r²SCAN run on CuPt2Rh in Cmmm finished: ΔEf = -0.1 eV/atom
r2SCAN+rVV10 run on Fr2IF in P4/nmm finished: ΔEf = -2.3 eV/atom
r²SCAN run on KSr2NpO5 in Immm finished: ΔEf = -3.0 eV/atom
r²SCAN run on GaAgSr2 in P2_1/m finished: ΔEf = -0.3 eV/atom
r²SCAN run on AmNaFr2F6 in Fm-3m finished: ΔEf = -3.3 eV/atom
r²SCAN run on In4AuBa5 in P4/mmm finished: ΔEf = -0.6 eV/atom
r2SCAN+rVV10 run on MgS in P6_3/m finished: ΔEf = -1.5 eV/atom [experiment: MgS (Fm-3m): formation enthalpy = -345 kJ/mol, or -1.79 eV/atom (298 K, thermochemical tables)]
r²SCAN run on AlAuS2 in C2/c finished: ΔEf = -0.8 eV/atom
r²SCAN run on SnPdRhLa in P-3m1 finished: ΔEf = -0.8 eV/atom
r²SCAN run on ScY2S3 in P-3m1 finished: ΔEf = -2.2 eV/atom
r²SCAN run on Sn3PtSr in I4mm finished: ΔEf = -0.6 eV/atom
r²SCAN run on NpLi2S3 in C2/m finished: ΔEf = -1.7 eV/atom